Q: What does DFT-r2SCAN give for Na2AcYS4 in P2/m?
A: The mean electronic dielectric constant ε∞ is 4.610 and the long-wavelength index of refraction (isotropic average) is 2.147.

Task: estimate the RS-DDH result for Rb2ZrI6 in Fm-3m.
Answer: calculated lowest direct band-gap energy E_dir 3.330 eV

Task: estimate the DFT (LDA) result for CaCu4Bi2 in R-3m.
Answer: softest optical mode frequency at q = 0 (negative if unstable) 24.58 cm-1

Q: What does DFT-HSE06 give for AuAlSeTe in I2_12_12_1?
A: The calculated bandgap energy is 1.2 eV.

Task: estimate the MACE-MPA-0 (machine-learned potential) result for LaYGaGe in Amm2.
Answer: bulk modulus B 61 GPa

Q: What does DFT-PBEsol give for Al2AsSb in P-4m2?
A: The transverse wave speed cT in a polycrystalline solid is 2.880 km/s and the ΘD (elastic) is 322.1 K.

Task: estimate the DFT-PBEsol result for BaSr2ZrAl2O9 in P-3m1 (+0.5% biaxial strain in the (0001) plane).
Answer: softest optical mode frequency at q = 0 (negative if unstable) 103.6 cm-1

Task: estimate the DFT-HSE06 result for Al2B3N5 in I-4m2.
Answer: calculated bandgap energy 3.8 eV

Task: estimate the PBEsol+U result for DyNi2O6 in P-31m.
Answer: largest on-site spin moment 5.103 Bohr magnetons

Q: What does MS1 give for PdAg5 in P2/m?
A: The mean atomic volume is 17 Å³/atom.

Task: estimate the r2SCAN+rVV10 result for NiCuC4N4 in Cmcm.
Answer: mean atomic volume 14 Å³/atom

Q: What does PET-OMAD-S (machine-learned potential) give for Y3NO3 in R-3m?
A: The elastic constant C44 is 67.70 GPa, the isotropic Poisson ratio (VRH) is 0.257, the longitudinal sound speed in the polycrystalline material is 5.303 km/s, the transverse wave speed cT in a polycrystalline solid is 3.035 km/s and the ΘD (elastic) is 403.8 K.

Task: estimate the rev-vdW-DF2 result for TiSi5C6 in P3m1.
Answer: directional harmonic mean hole mass ⟨1/mh*⟩⁻¹ 0.802 m_0

Q: What does rVV10 give for Mg4Cd2TeSe5 in P1 (uniaxial strain ∥ [001]: +2%)?
A: The calculated bandgap energy is 1.4 eV.

Task: estimate the DFT-r2SCAN result for LiNbO3-type MgSiO3 (under 3 GPa pressure).
Answer: mean atomic volume 8 Å³/atom
As measured, MgSiO3 (Pbca) at ambient pressure has a volume of 10.43 Å³/atom (diffraction).

Q: What does DFT-HSE06 give for SrCaPt2Cd in Imm2?
A: The enthalpy of formation is -0.8 eV/atom.